Compound	Space group	Case	Functional	Remark	Calculated minimum vertical band gap [eV]	experimental value
KHS	R3m	(11-20) surface, 7.4 Å film	LDA	-	2.799	-
Ga2Al3As4Sb	Imm2	(010) surface, 6.1 Å film	HSE06	-	0.968	-
(11-20) KN3 surface	R-3m	8.3 Å slab	HSE06	-	4.857	-
(110) Fr3Bi surface	Fm-3m	6.6 Å slab	HSE06	doubtful: the gap is so narrow that the bands may be crossed or inverted	0.177	-
(100) Cd5S3Te2 surface	Imm2	8.6 Å slab	HSE06	-	2.434	-
AuAsTe	Pca21	-	HISS	-	0.938	-
RbLiZnO2	I-4m2	(100) surface, 7.0 Å film	HISS	-	3.804	-
(11-20) Au3In4Bi3 surface	P3m1	4.4 Å slab	HSE06	doubtful	0.424	-
BaSbSe2F	P21/c	sheet, 2 layers	HSE12+SOC	-	2.098	-
(010) NaLiZnSe2 surface	C2/m	8.1 Å slab	HSE12+SOC	-	3.058	-
(001) MgNiO3 surface	Pnma	4.9 Å slab	HSE06	-	1.657	-
(110) In2SnS surface	I-42d	4.4 Å slab	HSE06	-	1.886	-
KAgF6	R-3m	-	GW (G₀W₀@r²SCAN)	-	5.350	-
(11-20) SrTa2O6 surface	P-31m	7.9 Å slab	HISS	-	6.664	bulk SrTa2O6 (orthorhombic, Pnma): band gap = 4.4 eV
(10-10) MgZn2O3 surface	P-3m1	10.4 Å slab	HSE12s	-	1.557	MgZn2O3 (alloy, P63mc): band gap = 3.99 eV (film, optical transmission)
ScInS2	-	(11-20) thin film, slab thickness of about 7 Å, surface indexed in the ordered cell	PBEsol	-	1.142	-